Calculated properties

Compound; Space group; System; experimental value; Functional; Volume [Å³/atom]
CsLiClBr; R3m; -; -; GGA-PBE; 31.1
ScRuP; P-62m, no. 189; -; -; PET-OMat-S (machine-learned potential); 15.0
Cd4HgS5; P3m1; -; -; GGA-PBEsol; 25.0
ordered MgS0.6Se0.4; R3m, no. 160; -; -; PET-OMat-S (machine-learned potential); 24.6
PdPtSi2; Pmc2_1, no. 26; -; -; SevenNet-l3i5 (machine-learned potential); 15.3
Re3Ga; Cmcm; -; -; DFT-LDA; 14.4
GeC3O8; C2; +3% uniaxial strain along [100]; -; CHGNet 0.3.0+D3(BJ) (machine-learned potential); 9.0
ordered Zr0.6Ti0.4O2; I4/mmm, no. 139; at 3 GPa; -; MACE-MPA-0 (machine-learned potential); 10.5
Cd2ZnS3; I-4m2, no. 119; +3% uniaxial strain along [100]; -; GGA-PBEsol; 23.0
ZnCr2O4; I4_1/amd, no. 141; +0.75% biaxial strain in the (001) plane; unstrained ZnCr2O4 (Fd-3m): volume = 10.32 Å³/atom (298 K, diffraction); rigid-ion Morse (force field); 10.5
coesite (SiO2); C2/c; -3% biaxial strain in the (001) plane; unstrained SiO2 (C2/c): volume = 12.71 Å³/atom (diffraction); GGA-PBEsol; 11.1
CdHg2Te3; Imm2; -; -; GGA-PBEsol; 34.5
BaHgF2Cl2; R-3m, no. 166; -; -; SevenNet-l3i5 (machine-learned potential); 27.1
Bi2O2Se; I4/mmm, no. 139; -; volume = 18.49 Å³/atom (diffraction); GGA-PBE; 19.1
cubic SrTiO3; Pm-3m; at 12 GPa; SrTiO3 (Pm-3m) at ambient pressure: volume = 11.91 Å³/atom (diffraction); r2SCAN meta-GGA; 11.3
W3MoO12; P4; -3% uniaxial strain along [001]; -; SevenNet-l3i5 (machine-learned potential); 14.1
Ga6PAs3Sb2; Pmm2; -; -; DFT-LDA; 23.4
monoclinic ZrO2; P21/c; -1.5% biaxial strain in the (010) plane; unstrained ZrO2 (P21/c): volume = 11.73 Å³/atom (298 K, diffraction); PET-OMat-S (machine-learned potential); 11.8
CuAuZn2Ge2; R3m; -3% uniaxial strain along [0001]; -; PET-OMat-S (machine-learned potential); 17.7
ordered ZnS0.5Se0.5; I-42m, no. 121; -; -; Stillinger-Weber (force field); 21.4
Ba2SrZr3O9; Cmmm, no. 65; -; -; GGA-PBEsol; 14.5
Hf2GeTiO8; Pm, no. 6; -; -; MACE-MPA-0 (machine-learned potential); 11.5
ordered InAs0.25P0.75; P-43m, no. 215; -; -; PET-MAD-S 1.6 (machine-learned potential); 26.4
Fe2Ni; I4/mmm, no. 139; started as I4/mmm; -; GGA-PBE; 11.5